Computed values

When Ti₂PdZn (P4/mmm) (+1% biaxial strain in the (001) plane) is calculated with MACE-MPA-0 (machine-learned potential), the cell volume per atom is 16 Å³ per atom.

We ran SevenNet-0 (machine-learned potential) on LuBiAl₂O₆ (R3) (-1.2% biaxial strain in the (0001) plane) and found that its cell volume per atom is 11 Å³ per atom.

We ran rev-vdW-DF2 on MoReTe4 (P-6m2) and found that its cell volume per atom is 25 Å³ per atom.

We ran DFT (PBEsol) on LuNbO₄ (P-4m2) and found that its cell volume per atom is 11 Å³ per atom.

When GaAl2P3 (P3m1) is calculated with CHGNet 0.3.0 (machine-learned potential), the cell volume per atom is 21 Å³ per atom.

When TiNi₂AuZn₂ (P4mm) (-2.4% biaxial strain in the (100) plane) is calculated with PET-OMAD-S (machine-learned potential), the cell volume per atom is 13 Å³ per atom.

When Cu4Cl3Br (P3m1) (-1.2% uniaxial strain along [1-100]) is calculated with GFN1-xTB (tight binding), the cell volume per atom is 22 Å³ per atom.

We ran PET-OMAD-S (machine-learned potential) on ordered Cs₃Cd₀.₅Zn₀.₅Br₅ (I-42m) (+2% biaxial strain in the (001) plane) and found that its cell volume per atom is 39 Å³ per atom.

We ran DFT (PBEsol) on HfTa₂C₃ (I4/mmm) (+1.6% uniaxial strain along [100]) and found that its cell volume per atom is 11 Å³ per atom.

Experimentally, CeB2C2 (P4/mbm) has a volume of 11.19 Å³/atom (diffraction). When CeB2C2 (P4/mbm) is calculated with DFT (PBE), the cell volume per atom is 11 Å³ per atom.

We ran PET-MAD-S 1.6 (machine-learned potential) on ordered Sc₀.₅In₀.₅N (R-3m) (+1.5% uniaxial strain along [0001]) and found that its cell volume per atom is 12 Å³ per atom.

We ran DFT (PBE) on SrAl₂HfO₆ (Imm2) (-0.8% biaxial strain in the (001) plane) and found that its cell volume per atom is 10 Å³ per atom.

When CaNiVO₄ (Pmmn) is calculated with PBE+U, the cell volume per atom is 12 Å³ per atom.

In experiments on unstrained PbTiO3 (P4mm), the volume is 12.68 Å³/atom (298 K, diffraction). When tetragonal PbTiO3 (P4mm) (+2.4% biaxial strain in the (100) plane) is calculated with revPBE, the cell volume per atom is 15 Å³ per atom.

When MoRuN2 (Cmc21) is calculated with DFT (PBE), the cell volume per atom is 10 Å³ per atom.

We ran optB88-vdW on ordered W₀.₅Mo₀.₅SSe (P3m1) and found that its cell volume per atom is 20 Å³ per atom.

As measured, Si (Fd-3m) has a volume of 20.02 Å³/atom (298 K, diffraction). When β-tin Si (I4₁/amd) is calculated with GFN1-xTB (tight binding), the cell volume per atom is 17 Å³ per atom.

We ran DFT (PBE) on ordered Cs₀.₅Rb₀.₅SnCl₃ (P4/mmm) and found that its cell volume per atom is 36 Å³ per atom.

When TaMoIn₆ (P4/mmm) (+1% biaxial strain in the (100) plane) is calculated with DFT (PBE), the cell volume per atom is 21 Å³ per atom.

We ran DFT-LDA on CaPbNb₂O₆ (P4/mmm) and found that its cell volume per atom is 13 Å³ per atom.

When ordered Si₃.₅Ge₁.₅C₂ (Imm2) (-3.6% biaxial strain in the (001) plane) is calculated with DFT-LDA, the cell volume per atom is 13 Å³ per atom.

We ran r2SCAN meta-GGA on AgGaSi (F-43m) and found that its cell volume per atom is 18 Å³ per atom.

When CaPdF6 (R-3) is measured, the volume is 14.18 Å³/atom (diffraction). We ran DFT (PBEsol) on CaPdF₆ (R-3) and found that its cell volume per atom is 14 Å³ per atom.

We ran DFT (PBE) on MoCoGe (P-62m) and found that its cell volume per atom is 14 Å³ per atom.